At the HSE06 level, MoGa6Al7Sb6As7O (P1) shows a calculated minimum direct energy gap of 0.68 eV.
According to HSE06, BaCaLi₄N₆Si₂Sr (No. 5) has a calculated band gap Eg of 3.10 eV.
At the r²SCAN level, AlB₂O₆Sc (No. 15) shows a formation energy from the elements of -3.11 eV per atom.
According to r2SCAN+rVV10, sodium hydrogen phosphoramidate (No. 148) has a magnetic moment per atom of 0.00 μB per atom.
According to HSE06, Ir₂SeSnTe₂ (No. 4) has a calculated minimum direct energy gap of 1.05 eV.
At the r2SCAN+rVV10 level, CdS2 (P21/c) shows an atomic volume of 21.1 Å³ per atom.
At the r²SCAN level, the (010) surface of SiAs2O5 (P21) (remark: perhaps lowered by a distortion) shows a γ_surf of 0.09 J m⁻².
At the r2SCAN+rVV10 level, Ag₄Se₁₆Sn₇ (No. 166) shows a formation energy from the elements of -0.35 eV per atom.
At the r²SCAN level, cadmium orthoborate (No. 58) shows an ε_elec from r2SCAN of 3.51.
At the r²SCAN level, the (211) surface plane of Ba₂O₅SiSr (No. 140) (remark: may be polar) shows a γ_surf of 0.82 J m⁻².
According to HSE06, Al₂LuO₆Sc (No. 11) (remark: without LO-TO splitting) has an ω_max(Γ) of 730 1/cm.
According to the study of a defect (r2SCAN, against HSE06's band edges), O vacancy in CaTbScO4 (P212121) has an oxygen vacancy formation energy (oxygen-poor limit, EF at midgap) of -0.72 eV.
According to r²SCAN, the (0001) surface plane of Ba₂BiI (No. 166) (remark: may be polar) has a γ_surf of 0.53 J m⁻².
According to r²SCAN, Pt₂Ta (No. 62) has a magnetic moment per atom of 0.00 μB per atom.
According to r²SCAN, ruthenium diboride (No. 166) has a bulk elastic modulus of 303 GPa. Experimentally, RuB2 (Pmmn) has a bulk modulus of 281 GPa (X-ray diffraction under pressure).
At the r2SCAN+U level, nickel(II) aluminate (No. 74) shows a formation energy from the elements of -2.73 eV per atom. In experiments on NiAl2O4 (cubic, Fd-3m), the formation enthalpy is -1939 kJ/mol (298 K).
At the r2SCAN, against HSE06's band edges level, the Hᵢ defect in As₂Ca₂TeZn₂ (No. 166) shows a formation energy of H_i⁺ at the VBM of 1.17 eV.
According to the study of doping limits (r2SCAN, against HSE06's band edges), CdO₉Sn₃Zn₂ (No. 158) has a lowest Fermi level attainable by p-type doping, referenced to the VBM of 1.87 eV.
At the r2SCANh level, Cd₇CuInMg₂₃O₃₂ (No. 1) shows a calculated band gap Eg of 1.52 eV.
According to r²SCAN, the (10-1) surface of Ni5Ge3 (C2/c) (no spin) has a γ_surf of 1.63 J m⁻².
At the GGA-PBEsol level, Ti2VC3 (P63/mmc) shows a bulk elastic modulus of 287 GPa.
At the r²SCAN level, SrTiO3 (Ima2) shows a mass per unit volume of 5.10 g/cc and an E_coh of 6.45 eV per atom. As measured, SrTiO3 (perovskite, Pm-3m) has a density of 5.12 g/cm³ (from unit-cell volume).
According to HSE06, O₄₈Ti₁₉Zn₁₀ (No. 1) has a calculated band gap Eg of 4.54 eV.
According to r²SCAN, OSc₃ (No. 182) has a magnetic moment per atom of 0.00 μB per atom.
According to r2SCAN+rVV10, Al₂In₂Pd₇Pt (No. 25) has a calculated band gap Eg of 0.00 eV.
At the r2SCAN+rVV10 level, As₂GeO₇ (No. 5) shows an energy separation to the next conduction band at the CBM of 3.80 eV, a closest approach in energy of the top valence band to the next lower band around the VBM of 0.31 eV, a hole effective mass in the lightest direction of 1.62 m0, a hole effective mass in the heaviest direction of 14.45 m0, a depth of the highest opposite-spin valence state below the valence band maximum of 0.00 eV and an energy separation between the highest and second-highest valence bands at the VBM k-point of 0.51 eV.
According to r2SCAN+rVV10, HgMgS₂ (No. 115) has a formation energy from the elements of -0.73 eV per atom.
At the r²SCAN level, the neutral V_{Ni} defect in GdNi₃ (No. 194) (Ni-rich) shows a defect formation enthalpy ΔHf of 0.93 eV.
According to SCAN, Al₃C₃Sc (No. 62) has a magnetic moment per atom of 0.00 μB per atom.
At the r2SCAN+U level, MoO₅Ta (No. 15) shows a formation energy from the elements of -2.53 eV per atom.
At the r²SCAN level, cesium orthoborate (No. 167) shows a formation energy from the elements of -1.99 eV per atom.
At the GGA-PBEsol level, C₂Pb₂Zr₃ (No. 166) shows a calculated band gap Eg of 0.00 eV.